Formula & Space group & System & Functional & Cell volume per atom [A^3/atom] & measured \\
\hline
FePO & P21/c, monoclinic & - & DFT-HSE06 & 10.9 & - \\
SnNiF6 & R-3, rhombohedral & - & DFT-r2SCAN & 12.9 & volume 13.18 Å³/atom (diffraction) \\
La2CaTe3 & P-3m1, trigonal & - & DFT (LDA) & 31.3 & - \\
LiVZr & P4/nmm, tetragonal & pressurized to 2.5 GPa & DFT-r2SCAN & 17.9 & - \\
NbTaAsP & Pc, monoclinic & +1.5% (010) biaxial strain & SOGGA & 16.5 & - \\
AlYF6 & Fm-3m, cubic & -1.5% (001) biaxial strain & DFT-HSE06 & 15.3 & - \\
BaCu3 & R-3m & - & HSEsol & 21.3 & - \\
GaIrCu2 & P4/mmm, tetragonal & - & r2SCAN+SOC & 12.8 & - \\
SrRhAl4Si2 & P4/mmm & - & DFT-PBEsol & 18.1 & - \\
Zn2STe & P3m1, trigonal & -1.5% uniaxial strain parallel to [0001] & Stillinger-Weber (force field) & 24.1 & - \\
Al3Ti4 & I4/mmm, tetragonal & - & DFT-PBEsol & 16.2 & - \\
Cu7Zn & Fm-3m, cubic & - & GFN1-xTB (tight binding) & 14.4 & - \\
TiNb2Al9 & Fmmm & - & r2SCAN+SOC & 15.7 & - \\
GaScBa & P4/nmm, tetragonal & - & DFT-PBEsol & 29.4 & - \\
WFe3Si2 & P4/mmm & -0.75% uniaxial strain along [100] & HSE12 & 10.7 & - \\
AgCNTe & Cm, monoclinic & - & DFT-r2SCAN & 29.5 & - \\